Compound  Symmetry  Case  observed  Functional  Remark  Result
Br1 Mn2 P1  P-6m2, No. 187  -  -  GGA-PBE  -  calculated band gap Eg 0.00 eV
Pb2FeTaO6  Pmm2  -1% biaxial strain in the (010) plane  -  PET-OMat-S (machine-learned potential)  not the ground state  mean atomic volume 13.2 A^3/atom
Ir1 Pt3 Si4  Pm, No. 6  -  -  r²SCAN  -  calculated band gap Eg 0.00 eV
HfTiV2Si4  Pm  -  -  r²SCAN  -  mean atomic volume 14.5 A^3/atom
layered perovskite Sr2MoO4  I4/mmm  -  band gap 0 eV (a metal, no gap)  DFT-LDA  -  calculated band gap Eg 0.00 eV
AuIn2  P-3m1  -  -  PET-OMat-S (machine-learned potential)  doubtful: it relaxed to a cell whose proportions differ from the given one's by over 8%  G_VRH 6.93 GPa; E_VRH 19.62 GPa; elastic stiffness c11 43.66 GPa; elastic stiffness c12 34.43 GPa; elastic stiffness c13 28.34 GPa; elastic stiffness c33 96.48 GPa
Hg1 Pb2 Sn2 Te5  P4mm, No. 99  (001)-plane biaxial strain: +2%  -  DFT-LDA  doubtful: the k-mesh, or the interpolation on it, may be too coarse  density of states within about 0.2 eV of the Fermi energy 0.369 states/eV per atom
indium monophosphide  P6_3mc, No. 186  at the lattice parameters of InAs  unstrained InP (F-43m): Poisson's ratio 0.36, transverse speed of sound 3.1 km/s, Debye temperature 420 K; unstrained InP (zincblende, F-43m): longitudinal speed of sound 5.13 km/s (300 K)  PET-OMat-S+D3(BJ) (machine-learned potential)  -  elastic stiffness c44 26.31 GPa; polycrystalline Poisson's ratio ν (Hill average) 0.159; polycrystalline P-wave velocity 4.202 km s⁻¹; vt (polycrystal) 2.675 km s⁻¹; Debye temperature ΘD from the average sound velocity 286.3 K